Pb₅Ti₂O₉ (Imm2, no. 44) by r2SCAN+rVV10 => formation energy -2.04 eV/atom
Ta2CoBe3 (P63/mmc) by DFT-r2SCAN => volume 11.7 Å³/atom
Te2O2F4 (P21/c) by r2SCAN+rVV10 => volume 14.7 Å³/atom [measured: Te2O2F4 (P21): volume 15.07 Å³/atom (diffraction)]
AuCrS2 (P63/mmc) by DFT-r2SCAN => largest atomic moment 2.74 μB, magnetisation 0.00 T, lead of parallel spins over the best other order -7.7 meV per magnetic atom